First-principles data

Crystal & Symmetry & Case & Functional & Result & experiment \\
\hline
Sn$_{16}$Zn$_{15}$AgSb$_{32}$ & P-4 & - & PBEsol & ΔH$_f$ 0.0 eV atom⁻¹ & - \\
La$_3$Ge$_2$Si$_2$ & C2/m & - & r2SCAN & total magnetic moment per atom 0.0 μ_B/atom & - \\
Mn2Pd4InSn & R-3m & neutral In vacancy & r2SCAN & change in total supercell magnetisation on introducing a vacancy 0.11 μ_B & - \\
InAg$_2$Dy & Fm-3m & - & r2SCAN & mean atomic volume 21 Å³ per atom & volume = 20.27 Å³/atom (diffraction) \\
Sn$_2$CdLi$_2$ & I4$_1$/amd & - & r2SCAN+rVV10 & compression modulus 43 GPa & - \\
Sn$_3$Ca$_2$O$_8$ & C2/m & - & HSE06 & electron complexity factor (HSE06) 1; m$_e$* (HSE06, lightest direction) 0.33 m₀; m$_e$* (HSE06, heaviest direction) 0.45 m₀; assured electron Fermi-surface complexity factor N$_v$*K* at the HSE06 level 1; assured DOS mass m$_d$* for electrons from HSE06 0.38 m₀; smallest HSE06 direct gap between the first and second conduction bands near the band edge (up to 5 eV) 3.46 eV & - \\
ZrSbH & P-6m2 & - & r2SCAN & total magnetic moment per atom 0.0 μ_B/atom & - \\
Cu$_2$Ca$_2$Ge$_3$ & Cmcm & - & r2SCAN & theoretical density 5.34 g/cm³; formation energy ΔE$_{cp}$ relative to the most competing phases 32 meV per atom; atomization energy per atom 3.85 eV atom⁻¹; electronic density of states at the Fermi level N(E$_F$) 0.31 per eV per atom & - \\